First-principles data

Calculations on Cs$_2$YScSe$_4$ (cesium yttrium scandium selenide) [P$\bar{3}$m1, #164] with r²SCAN yield a V/N of 31.0 Å^3/atom. With PET-MAD-S 1.6 (machine-learned potential), we obtain for HfTiRh6In4 [Amm2] (+1% biaxial strain in the (001) plane) (remark: doubtful: it relaxed to a cell whose proportions differ from the given one's by over 8%) a V/N of 16.6 Å^3/atom. With GGA-PBEsol, we obtain for Al$_2$OTe$_2$ [Imm2, #44] a V/N of 27.5 Å^3/atom. Calculations on Au$_9$In$_3$Bi$_2$Sb (gold indium bismuth antimonide) [R3, #146] (at 4 GPa) with GGA-PBEsol yield a V/N of 21.3 Å^3/atom. In experiments on FeP (Pna21), the volume is 11.65 Å³/atom (diffraction). Calculations on iron(III) phosphide [I4/mmm, #139] with GGA-PBEsol yield a V/N of 12.4 Å^3/atom. With PET-OMat-S+D3(BJ) (machine-learned potential), we obtain for La2SnI2 [R-3m] a V/N of 38.8 Å^3/atom. Calculations on AlB$_4$Sb$_3$As$_2$ [R3m, #160] with MACE-MPA-0 (machine-learned potential) yield a V/N of 18.2 Å^3/atom. With PET-MAD-S 1.6 (machine-learned potential), we obtain for BaLaS$_2$Br [P4/nmm, #129] a V/N of 30.2 Å^3/atom. Calculations on MnNi$_5$Fe$_2$ intermetallic [I4/mmm, #139] ((001) biaxial strain, ε = -2%) with GGA-PBEsol yield a V/N of 10.6 Å^3/atom. Calculations on HgCu$_7$ intermetallic [Fm$\bar{3}$m, #225] with r²SCAN yield a V/N of 12.7 Å^3/atom. When unstrained SbSeI (Pnma) is measured, the volume is 31.15 Å³/atom (diffraction). With LDA, we obtain for SbSeI [Pnma] (+0.75% biaxial strain in the (001) plane) a V/N of 29.7 Å^3/atom. Calculations on manganese aluminum [Pm$\bar{3}$m, #221] ((001) biaxial strain, ε = +1.6%) with HSE (remark: doubtful) yield a V/N of 15.1 Å^3/atom. With GGA-PBEsol, we obtain for CuFeBi intermetallic [P4/nmm, #129] (+1.6% [001] uniaxial strain) a V/N of 16.9 Å^3/atom. Calculations on LaRhPdSbAs [P4/nmm] (-3% biaxial strain in the (001) plane) with r²SCAN yield a V/N of 20.1 Å^3/atom. With CHGNet 0.3.0 (machine-learned potential), we obtain for YI3O9 [P21/c] a V/N of 16.1 Å^3/atom. Calculations on La$_2$AsN [P4/mmm, #123] (-1.2% [110] uniaxial strain) with r2SCAN+D3(BJ) yield a V/N of 24.2 Å^3/atom. Calculations on Ge4SiC3 [Pmm2] (at 2 GPa) with GFN1-xTB (tight binding) yield a V/N of 19.0 Å^3/atom. Calculations on ordered Hf$_{0.75}$Zr$_{0.25}$O$_2$ [Pmmm, #47] with GGA-PBEsol yield a V/N of 10.6 Å^3/atom. With MACE-MPA-0 (machine-learned potential), we obtain for KLiSn$_4$Br$_{10}$ (potassium lithium tin bromide) [I422, #97] a V/N of 32.8 Å^3/atom. With r2SCAN+D3(BJ), we obtain for Hf2Zr2S7Se [P3m1] (-1% uniaxial strain along [0001]) a V/N of 22.6 Å^3/atom. With LDA, we obtain for ZrSnPtSe$_6$ (zirconium tin platinum selenide) [P3m1, #156] ((0001) biaxial strain, ε = +3%) a V/N of 23.2 Å^3/atom. With r2SCAN+rVV10, we obtain for Hf$_4$NbS$_8$Te$_2$ [P3m1, #156] (+2% [11$\bar{2}$0] uniaxial strain) a V/N of 23.6 Å^3/atom. With SevenNet-l3i5+D3(BJ) (machine-learned potential), we obtain for Ta$_3$SBr$_7$ [Cm, #8] (+3% [010] uniaxial strain) a V/N of 25.1 Å^3/atom. With PET-OMat-S (machine-learned potential), we obtain for CrRu$_3$ intermetallic [Pm$\bar{3}$m, #221] (+1.6% [001] uniaxial strain) a V/N of 13.4 Å^3/atom.